Simulation summary

Within r2SCAN+U, DyCrO3 (Pnma) is found to have a DOS effective mass md* of the conduction band of 3.8 m₀, a NC (300 K) of 1.9e+20 cm⁻³, an energy of the next same-spin conduction band above the lowest conduction band of 0.00 eV, a mh of 3.8 m₀, a hole density-of-states effective mass of 7.7 m₀ and an effective density of states in the valence band at 300 K of 5.4e+20 cm⁻³.

Within r²SCAN, MgScHfS4 (Imma) is found to have a R at λ = 450 nm of 20 %, a R at λ = 550 nm of 15 %, a R at λ = 633 nm of 11 % and a R at λ = 650 nm of 11 %.

Within r2SCAN with spin–orbit coupling, AgIn5S8 (C2) is found to have a bandgap (r2SCAN, SOC included) of 0.99 eV. Experimentally, AgIn5S8 (alloy, Fd-3m) has a band gap of 1.9 eV (20 K, optical absorption edge).

CaCuSn (Imm2) was studied in r²SCAN, where its E_form equals -0.50 eV atom⁻¹.

AgBiTeO6 (P-31c) was studied in r²SCAN, where its average Ag Bader charge equals 0.85 e, its average Bi Bader charge equals 2.56 e, its average Te Bader charge equals 3.32 e and its average O Bader charge equals -1.12 e.

Within r2SCAN+U+rVV10, W6PCl17 (C2) is found to have a bulk modulus B of 17 GPa.

BaRh2 (Fd-3m) was studied in HSE06, where its calculated Eg equals 0.00 eV. In experiments on it, the band gap is 0 eV (C15, a metal, no gap).

BiMnO(PO4) (P-1) was studied in r2SCAN+U, where its E_form equals -2.18 eV atom⁻¹.